We ran GFN1-xTB (tight binding) on SC16 gallium arsenide [Pa-3, No. 205] and found that its volume per atom is 22 A^3/atom. Measurements on GaAs (F-43m) find a volume of 22.59 Å³/atom (diffraction). When Mg2SnO4 [C2/m] (-0.75% uniaxial strain along [100]) is calculated with rigid-ion Morse (force field), the volume per atom is 12 A^3/atom. When Rb3RhH6 [Fm-3m, No. 225] is calculated with DFT (r2SCAN), the volume per atom is 16 A^3/atom. We ran DFT-LDA on Cd3PbS4 [Pm-3m, No. 221] and found that its volume per atom is 21 A^3/atom.